Simulation summary

crystal & space group & case & functional & remark & result & experiment \\
\hline
Ga2AlPAs2 & Pm & -2% biaxial strain in the (001) plane & GGA-PBE & - & theoretical E_gap 1.06 eV & - \\
BiScSeTe2 & - & sheet & HSE & - & valence band maximum below the vacuum level 5.68 eV & - \\
CsGeBrCl2 & P4/mmm & - & GGA-PBEsol & - & reciprocal of the direction-averaged inverse hole effective mass 0.048 m0; arithmetic mean of the Voigt and Reuss shear moduli 15.79 GPa; aggregate Young's modulus Y (VRH) 40.16 GPa; C11 64.15 GPa; C12 16.10 GPa & - \\
MoS2 (molybdenum disulphide) & - & 2D sheet, constrained to the MoSe2 lattice & PBE0@PBE & - & theoretical smallest valence-to-conduction band gap at the same k-point 2.446 eV & - \\
tetragonal perovskite PTO & - & - & GW (G0W0@PBE) & - & theoretical smallest valence-to-conduction band gap at the same k-point 3.899 eV & - \\
WMoTe4 & - & sheet, -0.8% biaxial strain in its plane & HSE06@PBE & - & CBM depth below vacuum 3.31 eV & - \\
SiGe & Pmma, #51 & (001) in-plane biaxial strain of +0.5% & GFN1-xTB (tight binding) & - & elastic strain energy 0.411 meV/atom; average in-plane stress (tensile positive) 0.574 GPa & - \\
CuFeSe2 & R-3m & started as C2/m & GGA-PBEsol & - & density of states within about 0.2 eV of the Fermi energy 0.701 states/eV per atom; Fermi velocity averaged over the Fermi surface 3.768 10⁵ m/s; spin polarization near the Fermi level -23.22 %; maximum atom-resolved spin moment 2.559 μB; E − E(R-3m) 0.00 meV/atom & - \\
ZrO2 & P42/nmc & - & r²SCAN & - & volume per atom 11.3 Å³ per atom & volume 11.16 Å³/atom (diffraction) \\
WSe2 (tungsten diselenide) & - & 2D sheet & r²SCAN & - & valence band maximum below the vacuum level 5.34 eV & - \\
ReMoS2Se2 & P3m1, #156 & at 4.5 gigapascals & PBE+D3(BJ) & - & theoretical E_gap 0.00 eV & - \\
Hf5CB4 & R-3m, #166 & - & MACE-MPA-0 (machine-learned potential) & - & formation energy -0.53 eV atom⁻¹ & - \\
Zn2Mg2S3Se & P3m1, #156 & - & GGA-PBEsol & without LO-TO splitting & highest Γ-point phonon frequency 376 cm^-1 & - \\
rutile-type tantalum dioxide & - & - & LDA (VWN) & - & density of states within about 0.2 eV of the Fermi energy 0.396 states/eV per atom & - \\
Zn3AuMn4 & P4/mmm, #123 & +1% uniaxial deformation along [100], cell otherwise fixed & GGA-PBE & - & average nearest-neighbor distance ⟨dNN⟩ 2.655 Å; shortest Mn nearest-neighbour distance 2.628 Å; distance from Mn to its farthest first-shell neighbor 3.353 Å & - \\
PbSiGe2 & Pmm2, #25 & - & GGA-PBE & - & density of states within about 0.2 eV of the Fermi energy 0.070 states/eV per atom & - \\
KI (potassium iodide) & - & 2D sheet, constrained to the TlI lattice & r²SCAN & - & valence band maximum below the vacuum level 6.04 eV & - \\
FeNbO4 & Cmmm & - & GGA-PBE & - & reciprocal of the direction-averaged inverse hole effective mass 1.009 m0; maximum atom-resolved spin moment 4.063 μB & - \\
AlGa3In2P6 & Cm, #8 & - & GGA-PBE & - & volume per atom 22.7 Å³ per atom & - \\
NbTaP2 & P1, #1 & - & r²SCAN & - & volume per atom 15.8 Å³ per atom & - \\
ReSSe & P-1, #2 & +2% biaxial strain in (001), no Poisson relaxation & PBE+D3(BJ) & - & reciprocal of the direction-averaged inverse hole effective mass 0.791 m0; elastic strain energy 13.21 meV/atom; average in-plane stress (tensile positive) 5.401 GPa & - \\
KLiNb2O6 & R32 & - & GGA-PBEsol & - & volume per atom 11.9 Å³ per atom & - \\
Mg2PBr & R3m, #160 & constrained to the Mg2PI lattice & HSE06@PBE & - & theoretical E_gap 1.23 eV & - \\
Co3PtSi4 & R3, #146 & - & TPSS & doubtful: it includes the strain energy of another functional's geometry & formation energy -0.56 eV atom⁻¹ & - \\